{"compound": "SnGe2C3", "space_group": "Imm2, no. 44", "system": "fixed SnSi2C3 cell", "method": "DFT-PBEsol", "mean distance to the closest neighbouring atom [Å]": 1.942, "mean distance between the germanium site and the 4 closest atoms [Å]": 1.927}
{"compound": "Ag2La", "space_group": "P6/mmm, no. 191", "method": "PW91", "density of electronic states g(E) within roughly 0.2 eV on either side of the Fermi level [states/eV per atom]": 0.875}
{"compound": "Bi2Sr3O8", "space_group": "R-3m, no. 166", "method": "WC", "formation energy from the elements [eV/atom]": -1.74}
{"compound": "Ti7NiSi8", "space_group": "Pm", "method": "DFT-PBEsol", "volume per atom [A^3/atom]": 14.2}
{"compound": "fluorite PrO2", "space_group": "Fm-3m, no. 225", "system": "under 12 GPa pressure", "method": "DFT-r2SCAN", "volume per atom [A^3/atom]": 12.4, "measured": "PrO2 (Fm-3m) at ambient pressure: volume = 13.08 Å³/atom (diffraction)"}
{"compound": "Ge3Si", "space_group": "R3m", "system": "+3.6% shear strain between [0001] and [11-20]", "method": "revTPSS", "energy relative to the unstrained structure [meV/atom]": 4.189, "τ [GPa]": 1.667}
{"compound": "Pb2In", "space_group": "I4/mmm", "method": "DFT-PBEsol", "cell parameter a [Å]": 4.015, "length of lattice vector c [Å]": 10.66, "density [g/cc]": 10.23, "mean distance to the closest neighbouring atom [Å]": 3.322}
{"compound": "K2ClI", "space_group": "P4/mmm, no. 123", "method": "DFT-r2SCAN", "volume per atom [A^3/atom]": 38.7}
{"compound": "InSe", "system": "sheet", "method": "DFT-r2SCAN", "formation energy from the elements [eV/atom]": -0.67}
{"compound": "HFeSe2", "space_group": "P-1, no. 2", "method": "PW91", "total magnetic moment per atom [μB per atom]": 0.00}
{"compound": "ZrSi4C5", "space_group": "P3m1, no. 156", "method": "DFT-PBEsol", "remark": "doubtful", "hole conductivity effective mass (directional harmonic mean) [m₀]": 0.537}
{"compound": "CrB-type NiB", "system": "[001] axis strained by +1.5%, remaining dimensions unchanged", "method": "DFT (LDA)", "density of electronic states g(E) within roughly 0.2 eV on either side of the Fermi level [states/eV per atom]": 0.279, "average Fermi velocity [10⁵ m/s]": 4.873, "energy relative to the unstrained structure [meV/atom]": 2.259, "σ_uniaxial (tensile > 0) [GPa]": 6.575}
{"compound": "PbAl2HfO6", "space_group": "Imm2", "method": "MACE-MPA-0+D3(BJ) (machine-learned potential)", "formation energy from the elements [eV/atom]": -2.84}
{"compound": "Ti2WHfO8", "space_group": "Pmm2, no. 25", "method": "PET-MAD-S 1.6 (machine-learned potential)", "volume per atom [A^3/atom]": 17.5}
{"compound": "In2SeS", "system": "nanosheet", "method": "HSE06@PBE", "calculated band gap [eV]": 2.20}
{"compound": "AlGaZnO4", "space_group": "Imma, no. 74", "system": "(100) in-plane biaxial strain of +1.5%", "method": "PET-OMat-S+D3(BJ) (machine-learned potential)", "volume per atom [A^3/atom]": 10.3}